Calculated properties

Compound & Symmetry & System & Method & Remark & Result & observed \\
\hline
Al1 Cr3 Ga1 Mn1 (110) surface & P4mm, no. 99 & 4.1 Å slab & PET-OMat-S (machine-learned potential) & - & surface energy 1.9 J/m² & - \\
As1 In2 Sb1 (11$\bar{2}$0) surface & P3m1, no. 156 & 6.8 Å slab & HSEsol & - & ionization potential 5.4 eV & - \\
MnP-type RhGe (001) surface & - & 6.5 Å slab & DFT-PBEsol & - & work function 4.7 eV & - \\
Cs1 Mn2 P2 (101) surface & I4/mmm, no. 139 & 11.1 Å slab & MACE-MPA-0 (machine-learned potential) & - & surface energy 0.8 J/m² & - \\
Hg2 S1 Se1 (11$\bar{2}$0) surface & P3m1, no. 156 & 8.5 Å slab & LAK & doubtful: it includes the strain energy of another functional's geometry & surface energy 0.2 J/m² & - \\
CrMnTe2 & P-3m1 & (10-10) surface, 10.6 Å film & DFT-PBE & - & work function 4.4 eV & - \\
purple gold (AuAl$_{2}$) & - & neutral Al$_\text{i}$, supercell of 24 atoms & DFT-r2SCAN & - & largest shift of a host atom 0.110 Å & - \\
As2 Nb1 & I4/mmm, no. 139 & neutral V$_\text{Nb}$, supercell of 27 atoms & DFT (LDA) & - & density of states within about 0.4 eV of the Fermi level 0.448 states/eV per atom & - \\
chalcopyrite MgSiN2 & I-42d & (110) surface, 4.9 Å film & DFT-r2SCAN & doubtful: it includes the strain energy of another functional's geometry & surface energy 2.3 J/m² & - \\
Ba1 Cd2 P2 & P$\bar{3}$m1, no. 164 & - & PBE0 & - & calculated widest gap near the Fermi level 2.164 eV; calculated gap between filled and empty levels 2.164 eV & band gap = 1.46 eV (powder, photoluminescence) \\
Ag1 K1 Li2 Nb2 O12 Ta2 & R3, no. 146 & - & DFT-PBE & - & formation energy -2.4 eV per atom & - \\
CdInAlS4 & - & neutral S vacancy (next to 3 Cd and 1 In) in a sheet, 28-atom cell & DFT-PBE & doubtful & electron affinity 4.0 eV & - \\
La1 O6 Ru1 Sr2 & R$\bar{3}$, no. 148 & - & HSE06@PBE & - & largest spin moment on one atom 2.010 μB & - \\
Mo1 Nb2 Si8 Ti1 & C222, no. 21 & - & DFT-PBEsol & - & bulk modulus 180 GPa & - \\
tetragonal BiOBr & P4/nmm, no. 129 & neutral V$_\text{Bi}$, vs. pure elements, 24 atoms/cell & DFT (LDA) & doubtful: it includes the strain energy of another functional's geometry & formation energy 7.0 eV & - \\
Si2 V1 & - & film with its surfaces parallel to the (0001) planes, ~11 Å thick, outermost V replaced by Mo & DFT-PBEsol & doubtful & calculated band gap 0.0 eV & - \\
Ba1 Ca1 O6 Zr2 & P4/mmm, no. 123 & - & DFT (LDA) & - & volume 14 Å³ per atom & - \\
SrNi2As2 & I4/mmm & under +3% of biaxial strain in the (001) plane (on the ordered crystal's own axes) & WC & - & density of states within about 0.4 eV of the Fermi level 0.598 states/eV per atom & - \\
TaSi & P63/mmc & - & DFT (LDA) & - & formation energy 0.3 eV per atom & - \\
C1 Ta1 W1 & P3m1, no. 156 & B$_\text{C}$, 1/9 substitution & DFT-PBE & - & density of states within about 0.4 eV of the Fermi level 0.347 states/eV per atom & - \\
NiAs-type ScTe & P63/mmc & (10-10) surface, 14.0 Å film & DFT-PBE & - & density of states within about 0.2 eV of the Fermi level 0.743 states/eV per atom & - \\
rocksalt YN (110) surface & Fm$\bar{3}$m, no. 225 & 5.1 Å slab & DFT-PBEsol & - & surface energy 2.7 J/m² & - \\
Mn2Sb & P4/nmm & (100) surface, 5.8 Å film & MACE-MPA-0 (machine-learned potential) & not the ground state & surface energy 1.1 J/m² & - \\
Al2 Ga1 N3 & - & film with its surfaces parallel to the (010) planes, slab thickness ca. 14 Å, Miller indices {110} referred to the underlying cubic lattice & HSE06@PBE & - & calculated smallest direct gap 3.840 eV & - \\
Ge1 Ni4 O8 Si1 & F$\bar{4}$3m, no. 216 & - & DFT-PBE & doubtful & net magnetic moment 0.6 μB per atom & - \\
rocksalt YSb (110) surface & Fm$\bar{3}$m, no. 225 & 8.7 Å slab & optB88-vdW & - & density of states within about 0.2 eV of the Fermi level 0.212 states/eV per atom & - \\
Bi2 Ge1 Te4 & R$\bar{3}$m, no. 166 & - & DFT (LDA) & - & volume 31 Å³ per atom & volume = 29.61 Å³/atom (diffraction) \\
Al3 In1 N4 (010) surface & Cm, no. 8 & 4.8 Å slab & vdW-DF-cx & - & electron affinity 4.1 eV & - \\
Bi2 Ge1 S2 Te2 & R3m, no. 160 & - & rev-vdW-DF2 & doubtful: the gap is so narrow that the bands may be crossed or inverted & calculated band gap 0.1 eV & - \\
Cd1 Hg1 Se2 (11$\bar{2}$0) surface & P3m1, no. 156 & 8.7 Å slab & DFT-PBE & doubtful: it includes the strain energy of another functional's geometry & surface energy 0.2 J/m² & - \\
S1 Se1 W1 & P$\bar{3}$m1, no. 164 & atomically thin sheet, number of layers: 1 & PBE+D3(BJ) & doubtful & electron affinity 4.0 eV & - \\
Hf5TiC6 & C2/m & - & PET-MAD-S 1.6 (machine-learned potential) & - & volume 12 Å³ per atom & - \\